{"compound": "Sn", "space_group": "Fm-3m", "method": "GGA-PBE", "mean density of states in a window of roughly ±0.2 eV centred on E_F [states/eV per atom]": 0.551}
{"compound": "O₄SiTi", "space_group": "P2, no. 3", "method": "GGA-PBE", "remark": "without LO-TO splitting", "top zone-centre optical mode [cm^-1]": 1118}
{"compound": "Li₃Ni₂O₆Sb", "space_group": "C2/c, no. 15", "system": "(100)-plane biaxial strain: -0.75%", "method": "GGA-PBE", "remark": "doubtful", "calculated bandgap energy [eV]": 0.54}
{"compound": "Hf₄N₅Nb", "space_group": "I4/mmm, no. 139", "method": "optB88-vdW", "remark": "doubtful: it includes the strain energy of another functional's geometry", "E_form [eV/atom]": -1.79}
{"compound": "wurtzite InN", "space_group": "P6₃mc, no. 186", "method": "GGA-PBE", "mean atomic volume [Å³ per atom]": 16.0, "expt.": "volume = 15.39 Å³/atom (diffraction)"}
{"compound": "AgCd₂Sn₂", "space_group": "I4₁/amd, no. 141", "method": "SevenNet-0 (machine-learned potential)", "frequency of the lowest Γ-point optical mode (negative values denote imaginary frequencies) [cm^-1]": -25.36}
{"compound": "C₅NbTa₂Ti₂", "space_group": "C2/m, no. 12", "system": "(100)-plane biaxial strain: +1.5%", "method": "SevenNet-0 (machine-learned potential)", "mean atomic volume [Å³ per atom]": 11.0}
{"compound": "Al₃EuNi₂", "space_group": "Cmcm, no. 63", "method": "PBE+U", "E_form [eV/atom]": -0.53}